{"compound": "LuNiC2", "space_group": "P4/nmm", "method": "r²SCAN", "bulk modulus B [GPa]": 192}
{"compound": "Sr4In2C", "space_group": "I41/amd", "method": "r²SCAN", "E_form [eV per atom]": -0.15}
{"compound": "Sc4Mn4PbSi3", "space_group": "I4mm", "system": "spin-restricted", "method": "rMS-RPBEl", "calculated energy band gap [eV]": 0.00}
{"compound": "C6GeSi5", "space_group": "P3m1", "method": "PBEsol", "cell volume per atom [Å³/atom]": 10.9}
{"compound": "Re2SSeTe2", "space_group": "R3m", "method": "rVV10", "cell volume per atom [Å³/atom]": 22.4}
{"compound": "Y4Rh2Co2BC", "space_group": "I4/mmm", "method": "PBEsol", "lattice parameter a [Å]": 6.924, "c-axis lattice parameter [Å]": 7.195, "ρ_calc [g/cm3]": 6.761, "average nearest-neighbor distance [Å]": 2.289, "shortest Co–neighbor distance in the first coordination shell [Å]": 1.775, "longest center-to-vertex distance in the Co coordination polyhedron [Å]": 1.822}
{"compound": "NiAs-type BaO", "space_group": "P63/mmc", "system": "-2.4% biaxial strain in the (11-20) plane", "experiment": "unstrained BaO (NaCl type, Fm-3m): smallest direct gap 3.98 eV (single crystal, 2 K, direct gap at X point)", "method": "GW (G₀W₀@PBEsol)", "calculated E_g (direct) [eV]": 3.694, "median optical transition energy [eV]": 9.152}
{"compound": "Mn2Ga3", "space_group": "P4/m", "system": "spins ferromagnetic", "method": "MGGAC", "calculated energy band gap [eV]": 0.00}
{"compound": "VRh8", "space_group": "I4/mmm", "method": "r²SCAN+D3(BJ)", "cell volume per atom [Å³/atom]": 13.4}
{"compound": "UPt2Si2", "space_group": "I4/mmm", "method": "PBEsol+SOC", "net magnetization [μ_B/atom]": 0.00}
{"compound": "K2GeF6", "space_group": "Fm-3m", "method": "SevenNet-l3i5 (machine-learned potential)", "G_Hill [GPa]": 9.27, "Young's modulus E in the Hill approximation [GPa]": 23.76, "Poisson's ratio from the Hill-averaged bulk and shear moduli": 0.281, "isotropic aggregate V_P [km s⁻¹]": 3.188, "aggregate shear-wave velocity V_S [km s⁻¹]": 1.760, "θ_D^el [K]": 230.2}
{"compound": "Ca2ZnS3", "space_group": "P-3m1", "method": "PBEsol", "E_form [eV per atom]": -1.62}
{"compound": "K3SF", "space_group": "Pm-3m", "method": "PET-OMat-S (machine-learned potential)", "isotropic aggregate V_P [km s⁻¹]": 4.493, "aggregate shear-wave velocity V_S [km s⁻¹]": 2.626, "θ_D^el [K]": 291.0}
{"compound": "Hf2NbMo3", "space_group": "R-3m", "system": "+2% (0001) biaxial strain", "method": "PBEsol+D3(BJ)", "cell volume per atom [Å³/atom]": 17.8}
{"compound": "RhNiPt2Al4", "space_group": "Imm2", "system": "[010] axis strained by -2.4%, remaining dimensions unchanged", "method": "HSEsol", "near-Fermi-level density of states (DOS, window half-width ≈ 0.4 eV) [states/eV per atom]": 0.314}
{"compound": "AuAg", "space_group": "P21/m", "method": "MACE-MPA-0 (machine-learned potential)", "bulk modulus B [GPa]": 100}
{"compound": "InGaSbAs", "space_group": "Cm", "system": "at 2 GPa", "method": "r²SCAN", "longest center-to-vertex distance in the Ga coordination polyhedron [Å]": 2.685, "dilatation ΔV/V [%]": -3.364}
{"compound": "Sc2FeCo3", "space_group": "R-3m", "system": "+1.6% biaxial strain in the (0001) plane", "method": "PBEsol", "remark": "doubtful", "c-axis lattice parameter [Å]": 11.31, "out-of-plane strain normal to (0001) [%]": -0.835}
{"compound": "ScAsTe", "space_group": "P4/nmm", "method": "SCAN+rVV10", "cell volume per atom [Å³/atom]": 21.9}
{"compound": "WGe", "space_group": "P4/nmm", "method": "r²SCAN", "ρ_calc [g/cm3]": 13.98, "average nearest-neighbor distance [Å]": 2.629, "lattice parameter a [Å]": 3.253, "c-axis lattice parameter [Å]": 5.758, "mean distance between the germanium site and the 14 closest atoms [Å]": 2.888}
{"compound": "SbSBr", "space_group": "P3m1", "experiment": "SbSBr (Pnma): volume 26.18 Å³/atom (diffraction)", "method": "MACE-MPA-0+D3(BJ) (machine-learned potential)", "cell volume per atom [Å³/atom]": 28.3}
{"compound": "SnCl2F", "space_group": "I4/mmm", "system": "pressure: 6 GPa", "method": "GLLB-SC", "conduction-band effective mass [m0]": 0.27}
{"compound": "Pt3Mn4", "space_group": "R3", "system": "pressure: 5 GPa", "method": "HSE06", "remark": "not the ground state; doubtful", "cell volume per atom [Å³/atom]": 15.4}
{"compound": "defect chalcopyrite HgGa2Se4", "space_group": "I-4", "system": "uniaxial [001] strain of +2%", "method": "r²SCAN", "cell volume per atom [Å³/atom]": 26.3}
{"compound": "NbMoWReSe8", "space_group": "Pmm2", "system": "+0.75% (010) biaxial strain", "method": "HSE06+D3(BJ)", "near-Fermi-level density of states (DOS, window half-width ≈ 0.4 eV) [states/eV per atom]": 0.264, "strain energy [meV per atom]": 1.312, "direction-averaged in-plane stress σ_ip (positive for tension) [GPa]": 1.543}
{"compound": "GaAl3P4", "space_group": "Amm2", "method": "MVS", "hole conductivity effective mass (directional harmonic mean) [m0]": 0.353}
{"compound": "W2Ru5Al", "space_group": "Amm2", "method": "HSE06", "near-Fermi-level density of states (DOS, window half-width ≈ 0.2 eV) [states/eV per atom]": 0.478}
{"compound": "Y4Ru4Ga", "space_group": "C2/m", "system": "at the lattice parameters of Y4Co4Ga", "method": "r²SCAN", "bulk modulus B [GPa]": 112}
{"compound": "CoPt3Ni4", "space_group": "C2/m", "method": "EAM (force field)", "G_Hill [GPa]": 59.09, "Young's modulus E in the Hill approximation [GPa]": 161.4, "Poisson's ratio from the Hill-averaged bulk and shear moduli": 0.366, "isotropic aggregate V_P [km s⁻¹]": 4.314, "aggregate shear-wave velocity V_S [km s⁻¹]": 1.985, "θ_D^el [K]": 289.5}
{"compound": "Pb3S2Te", "space_group": "P-3m1", "method": "rSCAN", "calculated E_g (direct) [eV]": 0.600}
{"compound": "PdAu3Sn6", "space_group": "P3m1", "system": "-0.8% (0001) biaxial strain", "method": "r²SCAN", "lattice parameter a [Å]": 4.514, "c-axis lattice parameter [Å]": 13.30, "ρ_calc [g/cm3]": 9.970, "average nearest-neighbor distance [Å]": 2.799, "shortest Pd–neighbor distance in the first coordination shell [Å]": 2.730, "longest center-to-vertex distance in the Pd coordination polyhedron [Å]": 2.903}
{"compound": "Ag3AuSe2", "space_group": "R32", "method": "SevenNet-l3i5 (machine-learned potential)", "bulk modulus B [GPa]": 50}